Simulation summary

AlF3 in P213 was studied in r2SCAN meta-GGA, where its mean atomic volume equals 10.7 A^3/atom. Measurements on AlF3 (R-3c) find a volume of 10.92 Å³/atom (diffraction).